Computed values

L12 VPd3, +1.5% strain applied along the [111] axis by HISS (remark: not the ground state) → density of states within about 0.2 eV of the Fermi level 0.457 states/eV per atom, spin polarisation near the Fermi level -54.59 %, largest spin moment on one atom 2.587 μB
In4SbAs3 in Pm-3m, cubic by LDA → volume 23.4 Å³/atom
nickel cobalt antimonide (Ni6CoSb) in P-6m2, hexagonal by r2SCAN → lowest optical phonon at the zone centre (negative if imaginary) -46.64 cm⁻¹
LaO2 in I4/mmm by HSE06 → calculated band gap 0.00 eV
strontium palladium silicide (SrPdSi3) in I4mm, tetragonal by PET-OMAD-S (machine-learned potential) → bulk modulus 90 GPa
magnesium silver indium selenide (Mg2AgInSe4) in I-42m, tetragonal by PET-OMat-S (machine-learned potential) (remark: without LO-TO splitting) → top optical phonon 265 cm-1
LaPdP in F-43m by PBEsol (remark: doubtful) → static permittivity 19.6
barium zirconium tin oxide (Ba2ZrSnO6) in Fm-3m, cubic by PBE0-1/3 → calculated smallest direct gap 7.488 eV; vs experiment: BaZr0.5Sn0.5O3 (alloy, Pm-3m): band gap 4.2 eV (UV-vis diffuse reflectance at room temperature)
VN2S6 in R3, rhombohedral, +2.25% isotropic strain within the (0001) plane by HISS → calculated band gap 0.00 eV
SrLi4P2 in R-3m by PBEsol → energy of formation -0.85 eV/atom
Li3TaO4 in C2/m, -2% biaxial strain in the (001) plane by r2SCAN → lattice constant a 9.625 Å, lattice constant b 2.980 Å, lattice constant c 5.143 Å, density 6.105 g/cm³, mean distance to the nearest neighbour 1.987 Å, shortest distance from O to its first shell of neighbours 1.941 Å
Mg2AsP7 in P1, triclinic, +1% isotropic strain within the (001) plane by r2SCAN+D3(BJ) → volume 20.0 Å³/atom